First-principles data

When baddeleyite-type HfO2 is calculated with GW (G0W0 from PBE), the theoretical minimum vertical band gap is 5.736 eV. In experiments on it, the smallest direct gap is 5.61 eV (monoclinic, powder, 300 K, diffuse reflectance).
We ran HSE06 on Ba2HfSTe2Se in Immm, #71 and found that its theoretical band gap is 0.87 eV.
When Hg3Zn4Te7 in R3m, #160 (-4.5% biaxial strain in the (0001) plane) is calculated with r²SCAN, the ε_⊥ (normal to the (0001) plane) is 3.182 %.
We ran HSE06 on Fe2MnPd in Fm-3m, #225 (remark: doubtful: the cells may be in different spin or electronic states, so their differences needn't come from the stated change) and found that its lowest q = 0 optical phonon frequency ν_opt (minus sign if imaginary) is 167.8 cm-1.
We ran MACE-MPA-0 (machine-learned potential) on Ba3CaSn2O9 in P-3m1, #164 and found that its B_0 is 100 GPa.
When Pd4Ag2Hg in Immm, #71 is calculated with HSE06, the theoretical band gap is 0.00 eV.
When Ba2VO3 in C2/m, #12 is calculated with PBEsol, the aggregate shear-wave velocity V_S is 2.855 km s⁻¹ and the θ_D from elastic constants is 379.8 K.
We ran LDA on As2S3 in Pnma (on the lattice of As2Se3) and found that its hole effective mass m_h* harmonically averaged over directions is 1.373 mₑ.
We ran MACE-MPA-0 (machine-learned potential) on ZrPtIn in P-62m, #189 and found that its cell volume per atom is 19.9 A^3/atom.
We ran rev-vdW-DF2 on AsS2 in P21, #4 and found that its cell volume per atom is 21.8 A^3/atom.
When RhSi2 in Fm-3m, #225 (on the lattice of RhGe2) is calculated with HSE06, the theoretical band gap is 0.00 eV.
We ran PBEsol on AgCuHgGeSe4 in C2, #5 and found that its cell volume per atom is 24.3 A^3/atom.
We ran PBEsol on Pt4In3Sn in Fmmm (on the lattice of Pt4In3Ga) and found that its average nearest-neighbor distance is 2.793 Å and its mean distance d_avg of the 8 nearest atoms from the Sn site is 2.795 Å.
We ran HSE06 on ZrTa3Pt2Ge4 in Cm, #8 (-0.5% uniaxial strain along [001]) and found that its cell volume per atom is 16.7 A^3/atom.
When MoCu5 in Cmmm, #65 is calculated with SOGGA (remark: doubtful: it includes the strain energy of another functional's geometry), the formation energy from the elements is 0.25 eV atom⁻¹.
When SrGeN2O8 in C2/m, #12 is calculated with MACE-MPA-0 (machine-learned potential), the cell volume per atom is 11.7 A^3/atom.